Calculated properties

According to LDA, a sheet of TiSnPtSe6 [Cm] (3 layers) has a theoretical band gap of 0.41 eV.
According to MACE-MPA-0 (machine-learned potential), SiGe₅N₈ [R3̄m, rhombohedral] has a bulk modulus of 206 GPa.
According to PBE, the (100) surface of HfTiGe2Si2 [C2] (4.4 Å film) has a density of states within about 0.2 eV of the Fermi level of 0.663 states/eV per atom.
According to r2SCAN, Al₄N₃P [P3m1, trigonal] has a lowest optical phonon at the zone centre (negative if imaginary) of 111.5 cm⁻¹.
According to PBE, neutral Vac_I in alpha-lithium iodate (30-atom supercell) has a net spin moment of the cell of 1 μB and a largest spin moment on one atom of 0.340 μB.
At the LDA level, anti-CdI2-type dititanium oxide shows a density of states within about 0.2 eV of the Fermi level of 0.370 states/eV per atom and a mean Fermi velocity of 3.670 10⁵ m/s.
At the PBE level, the (010) surface of Cd2SiO4 [Pbam] (14.6 Å film) shows an ionization potential of 5.17 eV.
At the PBEsol level, neutral Ru_Al in YRu₃AlSi [P6̄m2, hexagonal] (36-atom supercell) shows a density of states within about 0.4 eV of the Fermi level of 0.934 states/eV per atom.
At the PBE level, TaNbAsP [Imm2, orthorhombic] (remark: doubtful) shows a mean Fermi velocity of 3.143 10⁵ m/s.
At the PBE level, Cu_Mg in MgSnSb₂ [R3m, rhombohedral] (25% Cu doping) shows a density of states within about 0.4 eV of the Fermi level of 0.281 states/eV per atom.
At the PBEsol level, zirconium carbosulfide MAX phase (112̄0) [P6₃/mmc, hexagonal] (6.8 Å thick layer) shows a work function of 3.37 eV.
According to PBEsol+D3(BJ), AlBN₂ (112̄0) [P3m1, trigonal] (7.1 Å thick layer) has an ionization potential of 5.02 eV.
According to PET-MAD-S 1.6 (machine-learned potential), B_C in Nb₂C (diniobium carbide) [P3̄m1, trigonal] (doped at 1 in 9, biaxially strained by -1% in the (0001) plane) has a substitution energy of 0.45 eV.
According to LDA, a sheet of MgSn3O4 [Amm2] (1 layer) has a theoretical smallest direct gap of 2.678 eV.
According to r2SCAN, the (100) surface of TaMo [Cmmm] (11.3 Å film) has a density of states at the Fermi level of 1.016 states/eV per atom.
At the HSE06@PBE level, HfSnS₄ (100) [P2₁, monoclinic] (18.6 Å thick layer) shows an ionization potential of 7.00 eV.
According to PBEsol, CaZn₂P₂ (112̄0) [P3̄m1, trigonal] (4.0 Å thick layer) has an ionization potential of 4.61 eV. In experiments on CaZn2P2 (P-3m1), the ionisation energy is 5 eV (powder, photoelectron yield spectroscopy).
At the HSE06@PBE level, the (10-10) surface of wurtzite ZnO [P63mc] (11.4 Å film) shows a theoretical band gap of 2.49 eV. Experimentally, bulk ZnO (P63mc) has a band gap of 3.4 eV (0 K).
At the r2SCAN level, the (010) surface plane of LiBO₂ (lithium metaborate) [P2₁/c, monoclinic] (6.6 Å thick layer) shows a mean distance to the nearest neighbour of 1.479 Å, a distance between the film's outermost nuclei of 4.594 Å and a shortest distance between two atoms of 1.315 Å.
At the PBEsol+U level, the (100) surface plane of HfTiO₄ (hafnium titanate) [I4̄m2, tetragonal] (3.9 Å thick layer) shows an ionization potential of 7.19 eV.
According to HSE06@PBE, a two-dimensional structure of CdI2-type germanium diiodide [P3̄m1, trigonal] (1L) has a theoretical smallest direct gap of 3.275 eV. Measurements on bulk GeI2 (P-3m1) find a band gap of 2.59 eV (optical measurement).
At the RPBE level, the (112̄0) surface plane of CuInTe₂ (copper indium telluride) [P3m1, trigonal] (6.6 Å thick layer) shows a theoretical band gap of 0.51 eV. In experiments on bulk CuInTe2 (I-42d), the band gap is 0.95 eV.
At the PET-MAD-S 1.6 (machine-learned potential) level, AuCu3-type YIn₃ shows a volume of 24.5 Å³ per atom. Measurements on it find a volume of 24.33 Å³/atom (diffraction).
At the PBE0@PBE level, Lu₂Se₃ (lutetium(III) selenide) [Immm, orthorhombic] shows a theoretical band gap of 2.74 eV.